Simulation summary

MoWTe4 (#11), under biaxial strain of -1.6% in the (001) plane by PBE+D3(BJ) -> mean atomic volume 24.4 A^3/atom
NiCo4Rh2 (#44) by PBE -> mean atomic volume 12.0 A^3/atom
TiSiC2 (#156), under biaxial strain of +2% in the (0001) plane by MACE-MPA-0 (machine-learned potential) -> mean atomic volume 12.1 A^3/atom
SiGe (#44) by PBE -> mean atomic volume 22.1 A^3/atom
B2 ZrCu, under biaxial strain of +1% in the (111) plane by EAM (force field) -> mean atomic volume 17.0 A^3/atom
rock-salt aluminium phosphide (#225) by r2SCAN -> mean atomic volume 16.1 A^3/atom
AlOCl (Pmmn) by PET-OMAD-S+D3(BJ) (machine-learned potential) -> mean atomic volume 14.3 A^3/atom; vs measured: volume = 16.71 Å³/atom (diffraction)
CoPtNi2 (Pmm2) by PBE -> mean atomic volume 12.4 A^3/atom
Ga2PbO4 (#40) by PBE -> mean atomic volume 15.9 A^3/atom; vs measured: volume = 15.07 Å³/atom (diffraction)
MnSe2 (manganese diselenide) (#205), non-spin-polarized by PBE -> mean atomic volume 16.8 A^3/atom
NiAs-type titanium monotelluride by SevenNet-0 (machine-learned potential) -> mean atomic volume 21.5 A^3/atom; vs measured: volume = 20.34 Å³/atom (diffraction)
Zr2S3Se (#187) by GFN1-xTB (tight binding) (remark: doubtful: it relaxed to a cell whose proportions differ from the given one's by over 8%) -> mean atomic volume 21.8 A^3/atom